Simulation summary

We ran LDA on Al3P2As (space group Imm2) and found that its calculated band gap is 1.3 eV.

When HfPtTe6V (space group P3m1, trigonal) (+1.5% (0001) biaxial strain) is calculated with PBE+D3(BJ), the mean density of states in a window of roughly ±0.2 eV centred on EF is 0.519 states/eV per atom, the spin polarization ratio near the Fermi energy is 52.67 %, the largest local spin magnetic moment μ_spin is 1.705 μ_B, the E_strained − E_unstrained is 3.889 meV/atom and the average in-plane normal stress (+ tensile, − compressive) is 1.557 GPa.

When Ge7Si6Sn (space group R3m, rhombohedral) is calculated with PBEsol, the calculated band gap is 0.0 eV.

We ran WC on AuCu3As2 (space group P-4m2) and found that its volume per atom is 15 Å^3/atom.

We ran r2SCAN on beta-MnO2 (space group P42/mnm) (+2.4% biaxial strain in the (001) plane) and found that its magnetization M is 0.0 Bohr magnetons per atom.

When AlInPSb (space group P3m1, trigonal) is calculated with HSE06, the calculated band gap is 0.8 eV.

When BaCaHfTiO6 (space group I-4) (at 7.5 GPa) is calculated with LDA, the volume per atom is 12 Å^3/atom.

We ran SevenNet-l3i5 (machine-learned potential) on C2SiTa (space group P-4m2, tetragonal) and found that its elastic stiffness constant C44 is 36.30 GPa.

We ran rSCAN on CoSiV (space group F-43m, cubic) (remark: doubtful) and found that its harmonic average of the effective mass of holes over crystal directions is 0.723 m_0.

We ran PET-OMat-S (machine-learned potential) on Al2InN3 (space group P3m1, trigonal) (+2% uniaxial deformation along [11-20]) and found that its lowest zone-centre optic mode frequency (negative when imaginary) is 112.3 cm^-1.

We ran PBE on Ga2P3Tl (space group I-4m2, tetragonal) and found that its lattice parameter a is 4.012 Å, its c is 17.25 Å, its D_calc is 5.222 g/cm3 and its mean nearest-neighbour distance is 2.436 Å.

When YFe4Al8 (space group I4/mmm) (+0.8% biaxial strain in the (001) plane) is calculated with PBEsol, the lattice parameter a is 8.684 Å, the c is 4.957 Å, the D_calc is 4.692 g/cm3, the mean nearest-neighbour distance is 2.569 Å, the minimum first-shell distance around Al is 2.513 Å and the largest Al–ligand distance in the first coordination shell is 3.163 Å. Measurements on unstrained YFe4Al8 (CeMn4Al8 type (ordered ThMn12), I4/mmm) find a = 8.72, c = 5.04 Å (X-ray diffraction).

We ran HSE06@PBE on Li2NbO6Ta (space group C2, monoclinic) and found that its calculated direct gap Eg,dir is 5.759 eV.

When MgO6Zn5 (space group R3, rhombohedral) (-2% (0001) biaxial strain) is calculated with MACE-MPA-0 (machine-learned potential), the volume per atom is 12 Å^3/atom.

When O6Sn2TiZr (space group Amm2, orthorhombic) is calculated with GW (G0W0 from PBE), the calculated direct gap Eg,dir is 2.277 eV.

When CrO4Se (space group C2/c, monoclinic) (at the lattice parameters of PdSeO4) is calculated with revPBE, the magnetization M is 0.7 Bohr magnetons per atom.

We ran MACE-MPA-0 (machine-learned potential) on GaO3Sc (space group C2/m, monoclinic) and found that its isotropic shear modulus μ (Hill approximation) is 68.00 GPa, its isotropic Young's modulus in the Voigt–Reuss–Hill (VRH) scheme is 177.0 GPa, its isotropic Poisson ratio (VRH) is 0.301, its polycrystalline P-wave velocity is 7.329 km s⁻¹, its polycrystalline shear wave velocity is 3.908 km s⁻¹ and its elastic Debye temperature θD is 565.6 K.

When Ag2Sr (space group Imma, orthorhombic) ((001) in-plane biaxial strain of +3%, no out-of-plane cell relaxation) is calculated with r2SCAN, the mean density of states in a window of roughly ±0.2 eV centred on EF is 0.370 states/eV per atom.

When rutile hafnia (space group P42/mnm, tetragonal) (+1.6% (001) biaxial strain) is calculated with HSE06@PBE, the calculated band gap is 5.7 eV. As measured, unstrained HfO2 (phase not stated) has a band gap of 5.8 eV (approximate value).

We ran LDA on arsenic selenide (As2Se3) (space group C2/m, monoclinic) (uniaxial [001] strain of +2%, laterally clamped) and found that its calculated direct gap Eg,dir is 0.628 eV. In experiments on unstrained As2Se3 (phase not stated), the smallest direct gap is 2.0 eV (single crystal, 300 K, optical absorption).

We ran PBE on LiHNb2O6 (space group R3) and found that its calculated band gap is 3.1 eV.

We ran SCAN on MoW2Zr (space group P2/m, monoclinic) (at a pressure of 5 GPa) and found that its mean density of states in a window of roughly ±0.2 eV centred on EF is 0.743 states/eV per atom and its ⟨vF⟩ is 5.132 10⁵ m/s.

When Ti2W5 (space group Fmmm) is calculated with PET-OMAD-S (machine-learned potential) (remark: without LO-TO splitting), the highest optical phonon frequency at Γ is 243 cm^-1.

We ran SCAN on ReSnTe4 (space group P-6m2, hexagonal) and found that its calculated band gap is 0.0 eV.

When ordered Ge0.25Si0.75O2 (space group P3, trigonal) (at a pressure of 6 GPa) is calculated with r2SCAN+D3(BJ), the calculated band gap is 5.6 eV.

We ran LDA on ordered Zr0.5Ti0.5Se2 (space group I-4m2, tetragonal) and found that its D_calc is 5.552 g/cm3, its mean nearest-neighbour distance is 2.539 Å, its lattice parameter a is 5.138 Å, its c is 10.31 Å and its mean distance between the selenium site and the 3 closest atoms is 2.569 Å.

We ran AM05 on Pb2HgSe3 (space group P-3m1) (at 6 GPa) and found that its volume per atom is 24 Å^3/atom.

We ran GW (G0W0 from PBE) on BInN2 (space group P3m1, trigonal) (at a pressure of 6 GPa) and found that its calculated band gap is 1.6 eV.

When AlCoCu2 (space group P4mm, tetragonal) is calculated with PET-OMat-S (machine-learned potential), the lowest zone-centre optic mode frequency (negative when imaginary) is 175.9 cm^-1.

When 2H-tungsten diselenide is calculated with PBEsol0, the calculated direct gap Eg,dir is 2.855 eV. As measured, it has a smallest direct gap of 1.62 eV (spectroscopic ellipsometry).

When C6Nb5Ta (space group P-6, hexagonal) is calculated with r2SCAN, the calculated band gap is 0.0 eV.

We ran PET-MAD-S 1.6 (machine-learned potential) on Mo2N6NbZr3 (space group Cm, monoclinic) (+0.5% (010) biaxial strain) and found that its E_strained − E_unstrained is 0.861 meV/atom and its average in-plane normal stress (+ tensile, − compressive) is 2.499 GPa.